Simulation summary

Zn3MgS3Te [P3m1, trigonal], strained +6.75% in shear between [0001] and [1-100] by DFT-LDA => hole mass (harmonic mean over directions) 0.290 m_e
Ce3GeN [Pm-3m, cubic] by DFT (PBEsol) => volume 21.2 Å³ per atom
PtRhSr2Si2 [P-4m2, tetragonal], same cell size and shape as Sr2RhCoSi2 by vdW-DF3-opt2 => density of states within about 0.2 eV of the Fermi level 0.351 states/eV per atom
D0c AlPt3 by HSE06 hybrid DFT (remark: doubtful: it includes the strain energy of another functional's geometry) => formation energy -0.85 eV per atom [experiment: AlPt3 (P4/mbm): formation enthalpy = -280 kJ/mol (quoted from the de Boer 1988 and Pretorius 1991 compilations)]
B2 MoW [Pm-3m, cubic], +2% (001) biaxial strain by r2SCAN meta-GGA => lowest optical phonon at the zone centre (negative if imaginary) 173.5 cm⁻¹
AgPtK5O2 [P4/mmm, tetragonal] by HSE06 hybrid DFT => calculated smallest direct gap 0.775 eV
BaYZn2Ga2 [P-3m1] by r2SCAN meta-GGA => volume 23.8 Å³ per atom
Sn2Cu4Sr [I4/mcm, tetragonal], +1.2% (001) biaxial strain by DFT (PBEsol) (remark: doubtful) => energy relative to the unstrained cell 2.204 meV/atom
delta-Al3Ni2 by PET-OMat-S (machine-learned potential) => elastic constant C44 86.14 GPa, Poisson's ratio (Hill average) 0.237, longitudinal speed of sound in a polycrystal 7.164 km/s, transverse speed of sound in a polycrystal 4.207 km/s, elastic Debye temperature 578.8 K
In2Te2S3 [C2/m, monoclinic] by rev-vdW-DF2 (remark: doubtful: the gap is so narrow that the bands may be inverted) => hole mass (harmonic mean over directions) 0.231 m_e
W2Zr2N3 [C2/m, monoclinic], under uniaxial strain of -0.8% in the [100] direction by HISS => calculated band gap 0.00 eV
Co4Ir2MoTa [Amm2, orthorhombic] by r2SCAN meta-GGA => net magnetic moment 0.39 μB per atom